- MnAu4Mg3 (I4/mmm), +1.5% biaxial strain in the (001) plane: r²SCAN electronic density of states near the Fermi level (within about 0.2 eV) 0.305 states/eV per atom, spin polarisation of the electronic states near the Fermi level -10.51 %, highest spin magnetic moment among all atomic sites 4.199 μB, strain energy Es 1.211 meV/atom, mean in-plane normal stress in the tension-positive convention 0.797 GPa
- tetragonal IrPtNiGa (P4/nmm): HSE06 electronic density of states near the Fermi level (within about 0.2 eV) 0.230 states/eV per atom, spin polarisation of the electronic states near the Fermi level -10.14 %, highest spin magnetic moment among all atomic sites 1.268 μB
- HfRh (P4/mmm): TM electronic density of states near the Fermi level (within about 0.2 eV) 0.968 states/eV per atom, average Fermi velocity 4.963 10⁵ m/s
- rhombohedral ZnInF6 (R-3), +1.2% [0001] uniaxial strain: PBEsol electronic density of states near the Fermi level (within about 0.2 eV) 1.073 states/eV per atom, strain energy Es 0.457 meV/atom, uniaxial stress (tension positive) 0.457 GPa
- cubic KHgH3 (Pm-3m): LDA+SOC electronic density of states near the Fermi level (within about 0.2 eV) 0.120 states/eV per atom
- RhCo6Pt (P4/mmm), -4.5% biaxial strain in the (100) plane, other dimensions held: PBEsol electronic density of states near the Fermi level (within about 0.2 eV) 1.357 states/eV per atom, spin polarisation of the electronic states near the Fermi level -24.13 %, highest spin magnetic moment among all atomic sites 1.572 μB, mean in-plane normal stress in the tension-positive convention -28.68 GPa
- monoclinic In2AlPN4 (Pm), in the unit cell of In2AlBN4: LDA electronic density of states near the Fermi level (within about 0.2 eV) 0.191 states/eV per atom
- monoclinic V3Te2Se4 (Cm), ε = +2% along [010], all other strain components zero: TASK electronic density of states near the Fermi level (within about 0.2 eV) 0.443 states/eV per atom
- Au3AgIn3Sb2 (I-4m2), -3% biaxial strain in the (110) plane: MGGAC electronic density of states near the Fermi level (within about 0.2 eV) 0.276 states/eV per atom
- monoclinic Ta2Nb2CN3 (Cm), -2% [100] uniaxial strain: LAK electronic density of states near the Fermi level (within about 0.2 eV) 0.308 states/eV per atom
- D022 NbNi3, +1.5% (001) biaxial strain, out-of-plane dimension fixed: AM05 electronic density of states near the Fermi level (within about 0.2 eV) 0.442 states/eV per atom, average Fermi velocity 3.875 10⁵ m/s
- rhombohedral DyAgCu3Au (R3m): HSE06 (remark: doubtful) electronic density of states near the Fermi level (within about 0.2 eV) 0.350 states/eV per atom
- Pt2Si (P-62m), +6.75% shear strain between [1-100] and [0001]: r²SCAN electronic density of states near the Fermi level (within about 0.2 eV) 0.200 states/eV per atom, strain energy Es 19.52 meV/atom, stress in shear 6.198 GPa
- orthorhombic NbRuIrCu (Pmmm), (001)-plane biaxial strain: +1.2%: WC electronic density of states near the Fermi level (within about 0.2 eV) 0.916 states/eV per atom, average Fermi velocity 2.899 10⁵ m/s
- hexagonal SrPtZn4 (P-6m2): HSE06 electronic density of states near the Fermi level (within about 0.2 eV) 0.405 states/eV per atom
- tetragonal YSc2AlC (P4/mmm): vdW-DF2 electronic density of states near the Fermi level (within about 0.2 eV) 0.262 states/eV per atom, G_Hill 66.68 GPa, E_Hill 158.3 GPa, C11 175.9 GPa, C12 48.09 GPa, C13 30.59 GPa
- cubic MgTi3N (Pm-3m): MS0 electronic density of states near the Fermi level (within about 0.2 eV) 0.613 states/eV per atom
- Au2GeSe3 (Imm2): AM05 electronic density of states near the Fermi level (within about 0.2 eV) 0.385 states/eV per atom
- rhombohedral MnFe3 (R-3m), +2.4% [0001] uniaxial strain: SCAN (remark: doubtful: the run may have ended in a false, metastable or unconverged electronic or spin state) electronic density of states near the Fermi level (within about 0.2 eV) 0.632 states/eV per atom, average Fermi velocity 3.913 10⁵ m/s, spin polarisation of the electronic states near the Fermi level 20.39 %, highest spin magnetic moment among all atomic sites 2.410 μB
- tetragonal NiFe (P42/mmc), relaxed from P42/mmc: PBEsol electronic density of states near the Fermi level (within about 0.2 eV) 0.746 states/eV per atom, spin polarisation of the electronic states near the Fermi level -43.26 %, highest spin magnetic moment among all atomic sites 2.638 μB; vs experiment: NiFe (alloy, Fm-3m): ordered moment 2.6 μB (for Fe, neutron diffuse scattering)
- orthorhombic La5P4S (Immm): PBEsol+U+SOC electronic density of states near the Fermi level (within about 0.2 eV) 0.231 states/eV per atom
- rhombohedral Cr3Fe3Ge2 (R32), in the unit cell of Cr3Mo3Ge2: PBEsol electronic density of states near the Fermi level (within about 0.2 eV) 1.053 states/eV per atom, spin polarisation of the electronic states near the Fermi level 2.37 %, highest spin magnetic moment among all atomic sites 1.938 μB
- CrGa2 (P6/mmm): r²SCAN electronic density of states near the Fermi level (within about 0.2 eV) 0.453 states/eV per atom, average Fermi velocity 5.846 10⁵ m/s, spin polarisation of the electronic states near the Fermi level 11.90 %, C11 93.96 GPa, C12 111.2 GPa, C13 25.60 GPa
- γ′-tetracobalt nitride, (001)-plane biaxial strain: +0.75%: GAM electronic density of states near the Fermi level (within about 0.2 eV) 1.326 states/eV per atom, spin polarisation of the electronic states near the Fermi level -87.66 %, highest spin magnetic moment among all atomic sites 2.024 μB, strain energy Es 1.273 meV/atom, mean in-plane normal stress in the tension-positive convention 2.851 GPa; vs experiment: Co4N (Pm-3m): ordered moment 1.75 μB (film, for Co, 17 K, polarised neutron reflectivity at 0.5 T)